- ordered inverse spinel magnesium orthotitanate: PBEsol calculated widest gap near the Fermi level 3.489 eV, calculated gap between filled and empty levels 3.489 eV
- monoclinic Be2ZnTe3 [Cc, #9], Al substituting for Zn (Al_Zn), sublattice concentration 1/6: HSE06 calculated widest gap near the Fermi level 2.487 eV, calculated gap between filled and empty levels 0.000 eV
- cubic Fr2PdH6 [Fm-3m, #225]: HSE06 calculated widest gap near the Fermi level 4.409 eV, calculated gap between filled and empty levels 4.409 eV
- TaCoSi [F-43m], Zr substituting for Ta, 1 in 8: PBEsol calculated widest gap near the Fermi level 1.144 eV, calculated gap between filled and empty levels 0.000 eV
- monoclinic TiSi3O8 [C2, #5]: HSE06 calculated widest gap near the Fermi level 6.251 eV, calculated gap between filled and empty levels 6.251 eV
- monoclinic palladium diselenide (PdSe2) [P2_1/c, #14], Pt substituting for Pd (Pt_Pd), sublattice concentration 1/12: ωB97X (remark: doubtful) calculated widest gap near the Fermi level 5.113 eV, calculated gap between filled and empty levels 5.113 eV; vs experiment: undoped PdSe2 (layered pentagonal, Pbca): band gap 0.5 eV (optical transmission and reflection)
- trigonal strontium zinc oxide (SrZnO2) [P3_121, #152]: r2SCAN+D3(BJ)-ATM calculated widest gap near the Fermi level 2.775 eV, calculated gap between filled and empty levels 2.775 eV; vs experiment: SrZnO2 (Pnma): band gap 3.95 eV (nanostructure, optical absorption edge)
- Cu4TiTe4 [I-42m], P substituting for Te, 1 in 16: PBEsol calculated widest gap near the Fermi level 0.812 eV, calculated gap between filled and empty levels 0.000 eV
- monoclinic Mg2NiBr6 [C2/m, #12], Te substituting for Br (Te_Br) (next to 2 Mg and 1 Ni), sublattice concentration 1/18: HSE06 calculated widest gap near the Fermi level 1.507 eV, calculated gap between filled and empty levels 1.009 eV, net spin moment of the cell 5 μB, largest spin moment on one atom 1.616 μB
- Mg2Cd3S5 [R-3m], In substituting for Cd (site 2 of 2), 1 in 9: AM05 calculated widest gap near the Fermi level 0.752 eV, calculated gap between filled and empty levels 0.000 eV
- monoclinic Pb2Cd6S3Se5 [Cm, #8]: HSE06 calculated widest gap near the Fermi level 0.835 eV, calculated gap between filled and empty levels 0.835 eV
- triclinic LiH3Se2O6 [P1, #1], neutral Se interstitial (Se_i), periodic cell with 72 atoms: HSE06 calculated widest gap near the Fermi level 4.307 eV, calculated gap between filled and empty levels 4.307 eV; vs experiment: undoped LiH3Se2O6 (Pc): optical gap 4.9 eV (single crystal, 293 K, optical absorption edge)